Computed values

Task: estimate the PBE+D3(BJ) result for trigonal Cd2STe (P3m1).
Answer: volume 29.8 Å³/atom

Task: estimate the revTPSS result for MoW3 (R-3m).
Answer: density of states within about 0.4 eV of the Fermi level 0.499 states/eV per atom

Task: estimate the PBEsol result for ScGaInN3 (Pc) (2 + 2 superlattice).
Answer: mean distance from Ga to its 4 nearest neighbours 1.983 Å and mean distance from Sc to its 4 nearest neighbours 2.100 Å

Q: What does PBEsol give for HfZrTi2Ge4 (P2/m) (2 + 2 superlattice)?
A: The formation energy is -0.56 eV/atom.

Task: estimate the LDA result for a free-standing 2D crystal of VSSe (bilayer, 180° twist, Se on top of Se) (remark: doubtful).
Answer: work function 5.73 eV

Q: What does PBE give for orthorhombic NiCoGeSi (Pmn2_1) ((2,2) superlattice)?
A: The mean distance from Co to its 10 nearest neighbours is 2.527 Å.

Task: estimate the LDA result for a free-standing 2D crystal of WSeTe (bilayer, 0° twist, Te at the hollow site).
Answer: calculated band gap 0.93 eV

Task: estimate the MACE-MPA-0 (machine-learned potential) result for NiVPt (P4/nmm) (1 + 1 superlattice).
Answer: volume 15.1 Å³/atom

Q: What does PET-MAD-S 1.6 (machine-learned potential) give for orthorhombic TaZrSi2 (Pmn2_1)?
A: The bulk modulus is 166 GPa.

Task: estimate the LAK result for orthorhombic NbTaCN (Pmm2) ((1,1) superlattice).
Answer: density of states within about 0.4 eV of the Fermi level 0.488 states/eV per atom

Q: What does LDA give for orthorhombic SiGeO4 (Pmma) ((2,2) superlattice)?
A: The volume is 18.8 Å³/atom.

Q: What does MACE-MPA-0 (machine-learned potential) give for trigonal MnCdO2 (P3m1) (remark: not the ground state)?
A: The volume is 15.5 Å³/atom.

Q: What does LDA give for a sheet of InGaS2 (two layers, parallel, S over a hollow) (remark: doubtful)?
A: The ionization potential is 5.77 eV.

Q: What does PBE give for a free-standing 2D crystal of PtSSe (remark: doubtful)?
A: The ionization potential is 5.51 eV.

Q: What does PBEsol give for orthorhombic AgAl (Pmma) ((1,1) superlattice)?
A: The volume is 16.2 Å³/atom.
Experiment gives AgAl (R-3m) a volume of 17.18 Å³/atom (diffraction).

Q: What does PBE+D3(BJ) give for AlBNAs (P-6m2)?
A: The volume is 15.0 Å³/atom.